Simulation summary

With HSE06, we obtain for SnCdO2 [Cm] (on the lattice of SnGeO2) a computed E_gap of 1.05 eV. With r2SCAN, we obtain for Ga2Al2Sb3As [Cm] a computed E_gap of 0.63 eV. With AM05, we obtain for MgZn2O3 [P3m1, #156] (at 2 GPa) a computed E_gap of 1.29 eV. When MgZn2O3 (alloy, P63mc) is measured, the band gap is 3.99 eV (film, optical transmission). Calculations on Mg6O5S [P2/m, #10] (-2.25% [010] uniaxial strain) with LDA yield a computed E_gap of 1.52 eV. Calculations on LiAgTaNbO6 [R3] (on the lattice of NaLiTaNbO6) with HSE06@PBE yield a computed E_gap of 4.07 eV. Calculations on cubic barium zirconium oxide [Pm-3m, #221] with HSE06@PBE yield a computed E_gap of 4.98 eV. Experiment gives it a band gap of 5.1 eV (powder, UV-vis diffuse reflectance). With HSE06, we obtain for cubic germanium(II) telluride a computed E_gap of 0.35 eV. Experimentally, GeTe (distorted rock salt, R3m) has a band gap of 0.6 eV. With HSE06@PBE, we obtain for Ge2N2O [Imm2] (+1.5% uniaxial strain along [010]) a computed E_gap of 3.70 eV. Calculations on O3-type sodium cobalt oxide with GW (G0W0 from PBEsol) yield a computed E_gap of 1.72 eV. Calculations on ordered In0.5Ga0.5S [P-6m2, #187] with PBE+D3(BJ) yield a computed E_gap of 1.01 eV. With HSE06@PBE, we obtain for SrCaSb4O12 [P-31m] a computed E_gap of 4.66 eV. With r2SCAN+D3(BJ), we obtain for CuSn3O4 [P4mm] (-1.6% biaxial strain in the (001) plane) a computed E_gap of 0.00 eV. Calculations on ordered GaP0.25As0.75 [I-42m, #121] (biaxially strained by -1.5% in the (001) plane) with HSE06@PBE yield a computed E_gap of 1.30 eV. Measurements on GaP0.25As0.75 (alloy, F-43m) find a band gap of 1.72 eV (film, photoluminescence). With HSE06@PBE, we obtain for silicon(IV) oxide [C2/c, #15] a computed E_gap of 7.40 eV. In the lab, SiO2 (quartz, P3121) shows a band gap of 9.0 eV (approximate). Calculations on gallium mononitride [P63/mmc, #194] with PBE yield a computed E_gap of 1.17 eV. As measured, GaN (2H, P63mc) has a band gap of 3.39 eV (direct). Calculations on ordered Mg0.5Zn0.5O [Pmn21, #31] with revPBE+D3(BJ) yield a computed E_gap of 1.78 eV. As measured, Mg0.5Zn0.5O (alloy) has a band gap of 4.5 eV (film).